Simulation summary

With DFT (r2SCAN), we obtain for Ni in Im-3m a net magnetic moment μ of 0.7 μ_B/atom. As measured, Ni (bcc, Im-3m) has a saturation moment per atom of 0.52 μB (film, grown on GaAs(100), thickness up to 3.5 nm).
Calculations on Fe₂PtPd in I4/mmm, no. 139 with DFT-PBE yield a net magnetic moment μ of 1.7 μ_B/atom.
Calculations on Fe₃Co₅ in Pmm2, no. 25 with PW91 yield a net magnetic moment μ of 2.0 μ_B/atom.
With DFT-PBE, we obtain for ordered CrP₀.₅As₀.₅ in Pmn2₁, no. 31 (remark: doubtful) a net magnetic moment μ of 0.3 μ_B/atom.
Calculations on tetrairon nitride in R-3m, no. 166 with DFT-PBEsol yield a net magnetic moment μ of 1.3 μ_B/atom. In experiments on Fe4N (γ′, antiperovskite, Pm-3m), the saturation moment per atom is 1.77 μB (0 K).
Calculations on MoTa₂VO₈ in Cm, no. 8 (ε_biax = +0.5% in the (001) plane) with revPBE yield a net magnetic moment μ of 0.3 μ_B/atom.
Calculations on ordered Ba₀.₅Sr₀.₅RuO₃ in Imm2, no. 44 with DFT-PBE yield a net magnetic moment μ of 0.4 μ_B/atom.
Calculations on FeNbSe₄ in P-6m2, no. 187 ((0001) in-plane biaxial strain of +2.4%, no out-of-plane cell relaxation) with DFT (LDA) yield a net magnetic moment μ of 0.3 μ_B/atom.
Calculations on hexagonal ScMnO₃ with PBE+U yield a net magnetic moment μ of 0.0 μ_B/atom.
Calculations on ZrMn₆Al₃As₃ in P-6m2, no. 187 (ε_biax = +1.5% in the (0001) plane) with DFT-PBE yield a net magnetic moment μ of 0.9 μ_B/atom.
Calculations on In2MnFeO6 in P-6m2 with DFT (LDA) yield a net magnetic moment μ of 0.9 μ_B/atom.
With PW91, we obtain for cubic barium ruthenate (constrained to the SrRuO₃ lattice) a net magnetic moment μ of 0.3 μ_B/atom. Experimentally, unstrained BaRuO3 (3C cubic perovskite, Pm-3m) has a saturation moment per atom of 0.16 μB.